Task: estimate the DFT-r2SCAN result for Ti10CrSb5 (I422).
Answer: maximum spin moment within an atomic sphere 2.60 μB

Task: estimate the r²SCAN+U result for RbAg2FeV2O8 (P-3).
Answer: maximum spin moment within an atomic sphere 4.03 μB
As measured, it has an ordered moment of 3.3 μB (for Fe, 1.5 K, neutron powder diffraction).

Q: What does DFT-r2SCAN give for TaCoNiPt (Pmmm)?
A: The maximum spin moment within an atomic sphere is 0.87 μB.

Task: estimate the DFT-r2SCAN result for Sc2Co2In (Immm).
Answer: maximum spin moment within an atomic sphere 1.04 μB

Q: What does DFT-r2SCAN give for Fe3IrPt2 (P4/mmm)?
A: The maximum spin moment within an atomic sphere is 3.37 μB.

Task: estimate the DFT-r2SCAN result for Ca2LaRuO6 (P-1).
Answer: maximum spin moment within an atomic sphere 1.60 μB

Task: estimate the DFT-r2SCAN result for Gd3Al5O12 (Ia-3d).
Answer: maximum spin moment within an atomic sphere 6.87 μB and energy of the lowest competing magnetic order relative to the lowest altermagnetic order 0.0 meV per magnetic atom

Task: estimate the DFT-r2SCAN result for YCo3Sn2 (P6/mmm).
Answer: maximum spin moment within an atomic sphere 1.42 μB